Computed values

[r2SCAN+rVV10] SnMgBi₂O₆ [R3, No. 146]: calculated Eg = 3.5 eV
[DFT-r2SCAN] Cu₁₀MgCa [Pmmm, No. 47]: magnetic moment = 0.0 μB/atom
[r2SCAN0] K2NiF4-type ZrBa₂O₄: high-frequency dielectric constant = 3.77, lowest zone-centre optical mode frequency = 86 cm^-1, highest zone-centre vibrational frequency including the LO shift = 663 cm^-1
[DFT-r2SCAN] MgY₂Se₄ [Fd3̄m, No. 227]: r2SCAN electronic dielectric constant = 5.57
[DFT-r2SCAN] ordered CuAlTe₁.₅S₀.₅ (1 0 1) [C2, No. 5]: surface energy = 0.4 J/m²
[the Boltzmann equation for a metal (on r2SCAN's electron-phonon coupling, with PBEsol's spin-orbit correction)] SnTi₂C MAX phase: r2SCAN electron mean free path at 300 K, including any spin-orbit correction = 9.9 nm, phonon contribution to the electrical resistivity at 300 K = 14.30 μΩ cm, r2SCAN resistivity of a square wire of width 8 nm at 300 K, including any spin-orbit correction = 20.7 μΩ cm, τ_Drude (300 K, r2SCAN, SOC-corrected where applicable) = 16.3 fs, resistivity anisotropy ρ_max/ρ_min (r2SCAN, with any spin-orbit correction) = 2.66, r2SCAN electron-phonon resistivity at 300 K in the lowest-resistivity direction, including any SOC correction = 11.32 μΩ cm
[Boltzmann equation in the hybrid HSE06, with Ru's mass set to 31] triclinic RuP₄, temperature: 300, mass of: Ru, mass: 31.0: relative coherence contribution to the lattice thermal conductivity at 300 K (BTE, HSE06, mass of one element modified) = 0.35 %, relative contribution of four-phonon processes to the scattering of heat-carrying modes at 300 K, from the HSE06 Boltzmann transport equation with the atomic mass of one element modified = 1.5 %, MFP above which phonons carry half of the heat at 300 K (HSE06 Boltzmann transport, mass of one element altered) = 177.4 nm, a-axis lattice thermal conductivity at 300 K (BTE, HSE06, atomic mass of one element modified) = 45.79 W m⁻¹ K⁻¹, κph,b (300 K, HSE06 BTE, modified mass for one atomic species) = 47.54 W m⁻¹ K⁻¹, lattice thermal conductivity along the c axis at 300 K (BTE, HSE06) with the atomic mass of one element altered = 45.58 W m⁻¹ K⁻¹
[DFT-r2SCAN] Cu4MnSe4 [P-43m], temperature: 300 (remark: without scattering by electrons or spins; metallic, and in good metals electrons carry most of the heat; the lattice part leaves out scattering by electrons, so may be too high): lattice thermal conductivity along the most conductive direction at 300 K (BTE, r2SCAN) = 3.90 W m⁻¹ K⁻¹, isotopically pure average lattice thermal conductivity at 300 K (r2SCAN, BTE) = 3.93 W m⁻¹ K⁻¹, BTE-calculated LTC along the a axis at 300 K using r2SCAN = 3.90 W m⁻¹ K⁻¹, component of the lattice thermal conductivity tensor along b at 300 K (DFT-r2SCAN, BTE) = 3.90 W m⁻¹ K⁻¹, lattice thermal conductivity along the c axis at 300 K (BTE, r2SCAN) = 3.90 W m⁻¹ K⁻¹
[Boltzmann equation in r2SCAN] Al₃CuAs₂Se₂ [P4̄m2, No. 115]: r2SCAN coherence fraction κC/(κP + κC) at 300 K = 0.77 %, anisotropy factor κ_lat(max)/κ_lat(min) at T = 300 K from the BTE with the r2SCAN meta-GGA = 2.12, minimum principal component of κph(300 K) from the BTE at the r²SCAN level = 5.92 W m⁻¹ K⁻¹, average frequency-normalised phonon broadening at 300 K at the r2SCAN level = 1.1 %, direction-averaged lattice contribution to the thermal conductivity at 300 K from Boltzmann transport theory at the r2SCAN level = 10.35 W m⁻¹ K⁻¹
[Boltzmann equation in r2SCAN] inverse Heusler CoFe₂Si, temperature: 300 (remark: without scattering by electrons or spins; metallic, and in good metals electrons carry most of the heat; the lattice part leaves out scattering by electrons, so may be too high): direction-averaged lattice contribution to the thermal conductivity at 300 K from Boltzmann transport theory at the r2SCAN level = 31.61 W m⁻¹ K⁻¹, minimum principal component of κph(300 K) from the BTE at the r²SCAN level = 31.61 W m⁻¹ K⁻¹, anisotropy factor κ_lat(max)/κ_lat(min) at T = 300 K from the BTE with the r2SCAN meta-GGA = 1.00
[derived from AMSET without the carriers' screening of phonons (r2SCAN's bands fitted to HSE06's, with spin-orbit coupling), and from the phonons' Boltzmann equation (r2SCAN)] CdSiAsP [I2₁2₁2₁, No. 24]: n-type zT_max at 600 K with κ_lat extrapolated from 300 K = 0.301
[DFT-r2SCAN] Zr2NbGe2 [P4/mbm]: V/N = 18 Å³/atom
[G0W0@r2SCAN] Cu2GeSe4 [I-42m]: excited-electron lifetime at 2 eV from one-shot GW = 8.7 fs, G0W0 electron inelastic mean free path at 2 eV = 2.8 nm, G0W0 electron inelastic mean free path at 5 eV = 1.0 nm, inelastic lifetime τ of 2 eV holes in the G0W0 approximation = 1.8 fs, hot-hole inelastic mean free path λh at 2 eV from one-shot GW = 0.261 nm
[r2SCAN+rVV10] face-centered cubic Pr (1 0 0): electron work function = 2.8 eV; vs experiment: Pr (hexagonal, P63/mmc): work function = 2.7 eV (photoelectric)
[DFT-r2SCAN] Cu2SiS3 [Cmc21]: enthalpy of formation = -0.5 eV per atom
[DFT-r2SCAN] Ag₃Ca₃SiP₂ [P6̄2m, No. 189]: K0 = 72 GPa
[r2SCAN+rVV10] Ag2SiTe2Se [Cmc21]: calculated Eg = 0.7 eV
[r2SCAN0] AlY₃O₆ [Cmc2₁, No. 36]: calculated Eg = 7.2 eV
[DFT-r2SCAN] Zr2Zn [I4/mmm]: width of the hyperbolic energy window = 0.00 eV, chroma √(a*² + b*²) = 1, perceptual lightness L* = 79, redness (a*) = 1, CIE b* = -1, smallest eigenvalue of the plasma frequency tensor = 3.45 eV
[DFT-r2SCAN] ZrGe₂O₆ [P3̄1m, No. 162]: κ_lat along the highest-conductivity axis (T = 300 K, r²SCAN) = 17.74 W m⁻¹ K⁻¹
[DFT-r2SCAN] Ag₃Te₂ [P4̄2₁m, No. 113]: V/N = 26 Å³/atom
[r2SCAN+rVV10] Ag3AsSe4 [Pmn21]: enthalpy of formation = -0.1 eV per atom
[DFT-r2SCAN] glaserite-type V₂ScK₃O₈: V/N = 15 Å³/atom; vs experiment: volume = 15.36 Å³/atom (293 K, diffraction)
[AMSET without the carriers' screening of phonons (r2SCAN's bands fitted to HSE06's, with spin-orbit coupling)] GaZnAgS₃ [C222₁, No. 20], temperature: 600, bands: hse06, carriers: holes, doping: 19: p-type Seebeck coefficient S (10¹⁹ cm⁻³, 600 K, AMSET) = 498 μV/K, maximum p-type power factor at 600 K from AMSET = 6.4 μW/(cm K²), maximum p-type power factor along the best axis at 600 K from AMSET = 7.7 μW/(cm K²), p-type power factor anisotropy at 600 K (AMSET, best-axis peak over worst-axis value at the same doping) = 1.8, peak p-type ZT at 600 K with an assumed lattice thermal conductivity = 0.33
[DFT-r2SCAN] NiMnFeO4 [Imma]: theoretical density = 5.43 g/cm^3, E_hull (compound itself excluded from the hull) = -7 meV/atom, atomisation energy per atom = 5.13 eV per atom, total DOS at the Fermi energy = 0.13 per eV per atom
[DFT-r2SCAN] InRbO [C2/m, No. 12]: magnetic moment = 0.0 μB/atom
[DFT-r2SCAN] Y2SbSe [R-3m]: imaginary part of the interband dielectric function averaged over 800–2500 nm = 3.6, volume-normalized absorption cross-section of a small spherical particle in water, averaged over λ = 700–1350 nm = 18.3 μm² per μm³, volume-normalized absorption cross-section of a small spherical particle in water, averaged over λ = 400–700 nm = 12.3 μm² per μm³
[vdW-DF-cx] Hg₃SeS₂ [C2, No. 5]: enthalpy of formation = -0.2 eV per atom
[DFT-r2SCAN] AsSe₂ [C2, No. 5]: theoretical density = 4.46 g/cm^3, E_hull (compound itself excluded from the hull) = 13 meV/atom, atomisation energy per atom = 2.75 eV per atom
[r2SCAN+rVV10] KSbS₂ [P2₁/c, No. 14]: V/N = 28 Å³/atom
[r2SCAN+DMFT at 600 K with a fixed double counting, paramagnetic, with an assumed rate for phonons] Ga₂Fe₃Mn [C2/c, No. 15]: DMFT resistivity at 600 K = 141 μΩ cm, thermoelectric power calculated within DMFT at 600 K = -2.4 μV/K
[r2SCAN+rVV10] Y6FeSb2 [P-62m], (11-20) surface: surface energy = 1.1 J/m²